First-principles data

| crystal | symmetry | case | observed | functional | remark | result |
|---|---|---|---|---|---|---|
| BaAg2GeSSe3 | P1 | -1% uniaxial strain along [100] | - | HSE06 hybrid DFT | - | lowest optical-branch frequency at the BZ center (negative for an imaginary mode) 28.47 cm^-1 |
| Ga3Al2As3P2 | Cm | +2.25% shear strain between [001] and [010] | - | DFT (PBEsol) | - | lowest optical-branch frequency at the BZ center (negative for an imaginary mode) 68.47 cm^-1 |
| orthorhombic C5 V2 W3 | Amm2, #38 | - | - | r2SCAN meta-GGA | - | electron-phonon coupling constant λ 0.668; conduction-electron mean free path at 300 K 3.010 nm |
| monoclinic Al2 As1 B2 P3 | Pm, #6 | - | - | r2SCAN+D3(BJ)+SOC | doubtful | CBM effective mass 0.40 m₀ |
| η-AuSn<sub>4</sub> | Ccce, #68 | ε_[100] = -3%, uniaxial | - | MACE-MPA-0 (machine-learned potential) | without LO-TO splitting | highest-frequency Γ mode without LO–TO splitting 121 cm^-1 |
| orthorhombic F2 La1 S2 Sb1 | Pmn2<sub>1</sub>, #31 | biaxially strained by +1.5% in the (001) plane | - | r2SCAN meta-GGA | doubtful: two programs disagree under PBEsol | shortest La–neighbor distance in the first coordination shell 2.382 Å |
| monoclinic Al3 As3 In1 Sb1 | Pm, #6 | - | - | DFT (PBEsol) | without LO-TO splitting | highest-frequency Γ mode without LO–TO splitting 349 cm^-1 |
| tetragonal Ba1 Mg1 O2 | P4/nmm, #129 | - | - | HSE06 hybrid DFT | - | E<sub>form</sub> -2.69 eV/atom |
| monoclinic O6 Sr3 W1 | C2/m, #12 | - | - | DFT (PBEsol) | - | volume 14.6 Å³/atom |
| monoclinic As1 Ir2 Sb1 Se2 | P2<sub>1</sub>, #4 | ε_[001] = -0.75%, uniaxial | - | r2SCAN meta-GGA | - | E(ε) − E(0) 0.965 meV/atom; uniaxial normal stress (compression negative) -2.195 GPa |
| zircon-type YVO<sub>4</sub> | - | - | highest zone-centre phonon 891.1 cm⁻¹ (Raman) | DFT (PBEsol) | without LO-TO splitting | highest-frequency Γ mode without LO–TO splitting 900 cm^-1 |
| tetragonal Ba1 Si2 | I4<sub>1</sub>/amd, #141 | - | Ba1 Si2 (Pnma): formation enthalpy -140 kJ/mol (powder, Knudsen effusion vapour pressures) | HSE06 hybrid DFT | doubtful: it includes the strain energy of another functional's geometry | E<sub>form</sub> -0.32 eV/atom |
| tetragonal Ge1 Mg4 Mn4 Sn3 | I4mm, #107 | - | - | SCAN | - | electronic DOS in a window of about ±0.4 eV centered on the Fermi energy 0.467 states/eV per atom; spin polarization around the Fermi energy -32.91 %; largest local magnetic moment (spin contribution) 3.820 μ_B |
| tetragonal Au1 I2 Rb3 | I4/mmm, #139 | - | - | DFT (PBEsol) | - | E<sub>form</sub> -1.10 eV/atom |
| orthorhombic O3 Sr1 | Aea2, #41 | +1.5% shear, axes [100] and [010] | - | M11 | - | calculated band gap 10.21 eV |
| V4Au | I4/m | - | - | PET-OMAD-S (machine-learned potential) | - | volume 13.6 Å³/atom |
| tetragonal Ca1 Se5 Zn4 | I-4m2, #119 | - | - | DFT-LDA | - | E<sub>form</sub> -0.84 eV/atom |
| YRh | P63/mmc | - | - | DFT (PBEsol) | - | lowest optical-branch frequency at the BZ center (negative for an imaginary mode) 114.2 cm^-1; basal-plane resistivity due to electron-phonon scattering at 300 K 17.94 uOhm cm; c-axis ρ<sub>e</sub>-ph at 300 K 16.72 uOhm cm; electron-phonon coupling constant λ 0.204; conduction-electron mean free path at 300 K 11.87 nm |
| orthorhombic Ir5 Ru1 | Cmmm, #65 | +3% (001) biaxial strain, out-of-plane dimension fixed | - | DFT (PBEsol) | - | lowest optical-branch frequency at the BZ center (negative for an imaginary mode) 99.26 cm^-1 |
| cubic Cs1 H6 Ru1 Y1 | F-43m, #216 | - | - | N12 | - | lowest optical-branch frequency at the BZ center (negative for an imaginary mode) -162.3 cm^-1; one-third of the trace of the high-frequency dielectric tensor 5.730; orientationally averaged refractive index in the long-wavelength limit 2.394; n<sub>e</sub> − n<sub>o</sub> 0.000 |
| monoclinic Ca2 Hf1 O6 Sn1 | C2/m, #12 | - | - | AM05 | doubtful | hole effective mass (harmonic mean over directions) 2.507 m₀ |
| cubic K1 O2 Rh1 | Fd-3m, #227 | - | - | PET-MAD-S 1.6 (machine-learned potential) | - | lowest optical-branch frequency at the BZ center (negative for an imaginary mode) 151.6 cm^-1; average κ<sub>L</sub> at 300 K 20.44 W m-1 K-1; mean phonon thermal conductivity κ<sub>ph</sub> at 300 K, excluding phonon-isotope scattering 20.75 W m-1 K-1 |
| TaCo2P2 | P-3m1 | - | - | HSE06 hybrid DFT | - | volume 12.7 Å³/atom |
| rhombohedral C1 Ga1 Sc2 | R3m, #160 | - | - | DFT-LDA | - | electronic DOS in a window of about ±0.2 eV centered on the Fermi energy 0.576 states/eV per atom; Fermi velocity averaged over the Fermi surface 2.996 10⁵ m/s |